Computed values

- Al3Ga4N3Sb4 (R3m): HSEsol V/N 19.9 Å³/atom
- Sn3Ba2O8 (C2/m), +1.5% biaxial strain parallel to (001): PBEsol V/N 16.3 Å³/atom
- Ni2FeMn3 (P4/mmm): PET-OMat-S (machine-learned potential) V/N 12.1 Å³/atom
- TaPtGa (F-43m): r2SCAN V/N 18.2 Å³/atom
- alpha-WO3 (P4/nmm), -2.4% biaxial strain parallel to (100): HSE06 V/N 13.5 Å³/atom; vs measured: unstrained WO3 (P4/nmm): volume = 13.83 Å³/atom (diffraction)
- In3CuRh2 (Cmmm): PET-OMat-S (machine-learned potential) V/N 17.1 Å³/atom
- Zn4Mg2S2TeSe3 (C2): LDA V/N 23.2 Å³/atom
- Al3Cu2AgZrSc2 (Amm2): r2SCAN V/N 17.3 Å³/atom
- NaLuTe2 (R-3m): r2SCAN V/N 30.6 Å³/atom
- Ga3PdIr2 (P4/mmm): r2SCAN V/N 14.1 Å³/atom
- rutile GeO2 (P42/mnm), +1% uniaxial strain along [110]: rigid-ion Morse (force field) V/N 9.5 Å³/atom; vs measured: unstrained GeO2 (P42/mnm): volume = 9.20 Å³/atom (diffraction)
- AgLi2AsS4 (I-42m): optPBE-vdW V/N 21.4 Å³/atom
- MoVHf6Si4 (C2/m): MS0 V/N 17.1 Å³/atom
- Ba2NF (R-3m), +0.8% biaxial strain parallel to (0001): PET-MAD-S 1.6 (machine-learned potential) V/N 23.4 Å³/atom
- Rh5W (P-62m): HSE06 V/N 13.7 Å³/atom
- SnCdAsSb (I212121): HSE06 V/N 31.4 Å³/atom
- SnBeBaO4 (Cm): LDA V/N 15.2 Å³/atom
- rock-salt TiN (Fm-3m), +1.2% biaxial strain parallel to (111): PBEsol V/N 9.4 Å³/atom; vs measured: unstrained TiN (Fm-3m): volume = 9.49 Å³/atom (diffraction)
- Zr2HfN3 (P-6m2): PBEsol V/N 11.7 Å³/atom
- In3Ga2P3Sb2 (R3m), +3% uniaxial strain along [1-100]: HSE06 V/N 27.4 Å³/atom
- Ga2Al4N5P (P3m1): PBEsol V/N 12.0 Å³/atom
- Si2STeSe2 (Cm): r2SCAN+rVV10 V/N 29.5 Å³/atom
- AlGaCuNi (F-43m): SevenNet-l3i5 (machine-learned potential) V/N 12.7 Å³/atom
- AlAsO4 (P3121): r2SCAN V/N 13.7 Å³/atom; vs measured: volume = 13.63 Å³/atom (293 K, diffraction)
- Li4NI (R-3m): LDA V/N 14.8 Å³/atom
- In2CuAgS4 (I-4), under 4 GPa pressure: PBEsol V/N 21.1 Å³/atom
- Ga2B2As2PSb (P2): TPSSh V/N 18.6 Å³/atom
- ε-Bi2O3: r2SCAN V/N 18.2 Å³/atom; vs measured: volume = 17.62 Å³/atom (293 K, diffraction)
- Zn4SeS3 (P-43m): vdW-DF3-opt2 V/N 20.3 Å³/atom
- ordered Mg0.6Hg0.4Te (R3m), under 1 GPa pressure: HSE06 V/N 33.5 Å³/atom
- Sn2YMg (P4/mmm): MACE-MPA-0 (machine-learned potential) V/N 24.6 Å³/atom
- YPtAg (Cmcm): vdW-DF3-opt2 V/N 20.2 Å³/atom